Computed values

trigonal MgBi2O6 [P-31m]
functional: PET-OMat-S (machine-learned potential)
volume: 13.6 Å³/atom

W2MoSe4Te2 [P3m1]
functional: r2SCAN+D3(BJ)
volume: 22.7 Å³/atom

trigonal BaRhO6Cl [P312]
functional: MACE-MPA-0 (machine-learned potential)
volume: 15.0 Å³/atom

hexagonal Cd4IrAuIn2 [P-6m2]
functional: PET-MAD-S 1.6 (machine-learned potential)
volume: 20.6 Å³/atom

rhombohedral BaNiGe2 [R-3m]
functional: BLYP
volume: 23.9 Å³/atom

rhombohedral ordered In0.25Ga0.75P0.75As0.25 [R3m]
functional: GFN1-xTB (tight binding)
volume: 23.4 Å³/atom

triclinic C7H7NO3S [P-1], under an applied pressure of 2 GPa
functional: r2SCAN+D3(BJ)
volume: 8.8 Å³/atom
expt.: C7H7NO3S (P-1) at ambient pressure: volume 10.10 Å³/atom (120 K, diffraction)

TaPt6Ga [P4/mmm]
functional: PBEsol
volume: 15.1 Å³/atom